According to DFT (r2SCAN), the (100) surface of Eu2SiO4 (space group P21/c) has an E_surf of 0.87 J m⁻².
In experiments on Sr3TeO6 (P-1), the volume is 14.36 Å³/atom (296 K, diffraction). At the DFT (r2SCAN) level, tristrontium tellurate (space group P2₁/c, no. 14) shows a mean atomic volume of 14.9 Å3/atom.
At the DFT (r2SCAN) level, the (201) surface plane of In₅Mg₇ (space group Cmmm, no. 65) shows an E_vac − EF of 3.79 eV.
At the hybrid DFT (HSE06) level, CdSr₃O₄ (space group Pm3̄m, no. 221) shows a calculated Eg of 1.89 eV.
According to DFT (r2SCAN), Tl2PbZrS4 (space group C2/c) has a density of 6.68 g/cm^3, a formation energy ΔEcp relative to the most competing phases of -8 meV/atom and a cohesive energy Ec of 4.12 eV atom⁻¹.
According to DFT (r2SCAN), dipalladium silicide (space group P6̄2m, no. 189) has an electrical resistivity due to phonon scattering at 300 K in the direction of highest conductivity (r²SCAN plus any spin-orbit coupling correction) of 17.96 micro-ohm cm.
At the r2SCAN+rVV10 level, the (010) surface of ZnInAsTe (space group Pmn21) shows a VBM depth below vacuum of 5.20 eV.
At the phonons alone in r2SCAN, at 300 K level, YMgCd (space group P-62m) shows an electron λ_mfp(300 K) of 4.92 nm and a resistivity due to phonon scattering at 300 K, calculated with the r2SCAN functional and any correction for spin-orbit interaction of 45.82 micro-ohm cm.
At the r2SCAN+rVV10 level, In3Se2S2 (space group C2/m) shows an incompressibility of 53 GPa.
According to DFT (r2SCAN), the (0001) surface plane of ScHo₃O₆ (space group R3̄, no. 148) has an E_surf of 1.48 J m⁻².
At the DFT-PBEsol level, Ta5W11 (space group Pm) (wavelength: 633, thickness: 10) shows a CIE b* of 2, a CIELAB chroma of 3, a solar absorptivity of a planar surface of 35 %, a daylight transmittance at a film thickness of 10 nm of 18 %, a bandwidth of hyperbolic dispersion of 0.00 eV and a reflectance difference between polarizations at 633 nm of 1 points.
At the DFT (r2SCAN) level, the (100) surface of Ba3ZnO4 (space group Cmc21) shows an E_surf of 0.49 J m⁻².
According to DFT (r2SCAN), the (100) surface plane of Sc₂PbSe₄ (space group Pnma, no. 62) has a VBM depth below vacuum of 5.29 eV.
At the DFT (r2SCAN) level, calcium monophosphide (space group P6̄2m, no. 189) shows an incompressibility of 56 GPa.
At the DFT (r2SCAN) level, Ni3Sn-type InSc₃ shows a modulus of elasticity in shear of 43 GPa and a Young's modulus (Y) of 107 GPa.
At the r2SCANh level, Lu₄As₂O₉ (space group P1, no. 1) shows a total (electronic + ionic) dielectric constant of 8.7.